First-principles data

formula, symmetry, system, experiment, theory, calculated minimum direct energy gap [eV]
O4 Sr2 Zr1(010) surface, "Pbam, no. 55", 5.1 Å slab, -, r2SCAN, 3.451
Ge2 Se2 Sn1 Te1(110) surface, "Cmc2_1, no. 36", 17.1 Å slab, -, LDA, 0.859
Bi1 Cl1 O2 Sr1(010) surface, "P2_1/m, no. 11", 6.3 Å slab, bulk Bi1 Cl1 O2 Sr1 (Cmcm): band gap 3.5 eV (powder), r2SCAN, 3.684
ordered Hf0.5Zr0.5S2, "C2/c, no. 15", "isolated sheet, 2-layer slab", -, HSE06+D3, 1.990